Benchmark for In6Se7 (P21/m)

Direct gap: calculated: HSEsol 0.28 eV; DFT (r2SCAN) 0.17 eV; hybrid DFT (HSE06) 0.31 eV; evGW0 from r²SCAN 0.67 eV | expt.: 0.77 eV (smallest direct gap, 300 K, microthermoreflectance); 0.81 eV (smallest direct gap, 20 K, microthermoreflectance)
Band gap: calculated: evGW0 0.67 eV; rev-vdW-DF2 0.00 eV; AM05 0.00 eV; DFT (r2SCAN) 0.18 eV; hybrid DFT (HSE06) 0.31 eV; r²SCAN+rVV10 0.00 eV; DFT (LDA) 0.00 eV; HSEsol 0.28 eV; DFT-PBEsol 0.00 eV; LDA (VWN) 0.00 eV | expt.: 0.34 eV (monoclinic, In6Te7 type, indirect); 0.73 eV (300 K, microtransmittance); 0.77 eV (20 K, microtransmittance); 0.52 eV (thermal activation of intrinsic conductivity)